DFT results

1. Li4ZrTiSi2O10 [P4mm], +2.4% biaxial strain in the (001) plane, other dimensions held: GGA-PBEsol electron effective mass 2.10 m_0
2. HfSiCSn [P3m1]: PET-OMat-S (machine-learned potential) average volume per atom 18 Å³ per atom
3. B2 nickel monoaluminide [Pm-3m]: PET-OMat-S (machine-learned potential) bulk elastic modulus 158 GPa; vs observed: bulk modulus 158 GPa
4. trigonal AgPd [P3m1], +2.4% equibiaxial strain in (11-20): PET-OMat-S (machine-learned potential) average volume per atom 17 Å³ per atom
5. cubic SrPbO<sub>3</sub> (strontium plumbate) [Pm-3m]: SevenNet-0 (machine-learned potential) Hill shear modulus 59.24 GPa, isotropic Young's modulus in the Voigt–Reuss–Hill (VRH) scheme 149.0 GPa, c<sub>11</sub> 219.6 GPa, c<sub>12</sub> 44.07 GPa, c<sub>44</sub> 45.31 GPa, VRH Poisson's ratio 0.258
6. rhombohedral Mg<sub>2</sub>HfGeO<sub>6</sub> [R3]: MACE-MPA-0 (machine-learned potential) E<sub>form</sub> -2.8 eV/atom
7. tetragonal HfZr<sub>3</sub>O<sub>8</sub> [P-4m2]: GGA-PBEsol average volume per atom 11 Å³ per atom
8. trigonal HfCrCN [P3m1]: PET-OMat-S (machine-learned potential) Hill shear modulus 183.1 GPa, isotropic Young's modulus in the Voigt–Reuss–Hill (VRH) scheme 454.3 GPa, c<sub>11</sub> 516.7 GPa, c<sub>12</sub> 147.1 GPa, c<sub>13</sub> 161.3 GPa, c<sub>33</sub> 676.6 GPa
9. monoclinic K<sub>2</sub>LaLuS<sub>4</sub> [C2/m]: HSE06@PBE calculated minimum direct band gap 3.518 eV
10. cubic magnesium stannide, under 4.5 GPa pressure: PET-OMat-S (machine-learned potential) average volume per atom 24 Å³ per atom; vs observed: Mg2Sn (Fm-3m) at ambient pressure: volume 25.73 Å³/atom (diffraction)
11. cubic K<sub>2</sub>PbClF<sub>6</sub> [Fm-3m]: GGA-PBEsol (remark: without LO-TO splitting) highest-frequency Γ mode without LO–TO splitting 451 cm-1
12. Zr2Nb3N5 [R-3m]: r²SCAN+SOC (remark: doubtful: it includes the strain energy of another functional's geometry) E<sub>form</sub> -1.4 eV/atom
13. orthorhombic ZrTiN<sub>2</sub>I<sub>2</sub> [Pmm2], ε_[100] = -2.4%, uniaxial: PBE+D3(BJ) longest I–X distance (X = first-shell neighbor) 3.180 Å, avg. transverse strain ε<sub>T</sub> 0.599 %
14. NaTiS2 [R-3m]: GGA-PBE density of states within about 0.2 eV of the Fermi energy 0.605 states/eV per atom, mean Fermi speed 3.157 10⁵ m/s
15. GaSe (gallium selenide), isolated sheet: r²SCAN lowest optical phonon frequency at Γ (imaginary shown as negative) 57.54 cm-1
16. hexagonal SnO<sub>2</sub> (tin dioxide) [P6<sub>3</sub>mc], +4.5% equibiaxial strain in (0001): LDA calculated band gap E<sub>g</sub> 0.7 eV; vs observed: unstrained SnO2 (rutile, P42/mnm): band gap 3.7 eV
17. orthorhombic Fe<sub>2</sub>Co<sub>2</sub>PdNi<sub>3</sub> [Pmm2], +3% equibiaxial strain in (001): MACE-MPA-0 (machine-learned potential) strain energy per atom 13.37 meV atom⁻¹, avg. in-plane stress (+ = tension) 5.292 GPa
18. cubic Mg<sub>3</sub>ZnO<sub>4</sub> [Pm-3m]: MACE-MPA-0 (machine-learned potential) Hill shear modulus 99.90 GPa, isotropic Young's modulus in the Voigt–Reuss–Hill (VRH) scheme 247.1 GPa, c<sub>11</sub> 257.6 GPa, c<sub>12</sub> 106.0 GPa, c<sub>44</sub> 120.1 GPa, VRH Poisson's ratio 0.237
19. orthorhombic MgCd<sub>2</sub>Zn<sub>3</sub>O<sub>6</sub> [C222]: SevenNet-0 (machine-learned potential) bulk elastic modulus 115 GPa
20. rhombohedral SnSiC<sub>2</sub> [R3m]: PET-MAD-S 1.6+D3(BJ) (machine-learned potential) c<sub>44</sub> 104.0 GPa
21. tetragonal LiZnPO<sub>4</sub> (lithium zinc phosphate) [I-4]: GGA-PBE orientationally averaged effective hole mass (harmonic average) 2.829 m_0
22. RuCoSi2 [P4/mmm], at 6 GPa: GGA-PBE density of states within about 0.2 eV of the Fermi energy 0.444 states/eV per atom
23. B2 CuPd [Pm-3m]: revPBE average volume per atom 14 Å³ per atom; vs observed: volume 13.34 Å³/atom (diffraction)
24. trigonal TiHfNbN<sub>3</sub> [P3m1], same cell size and shape as TiTaNbN<sub>3</sub>: SCAN density of states within about 0.2 eV of the Fermi energy 0.369 states/eV per atom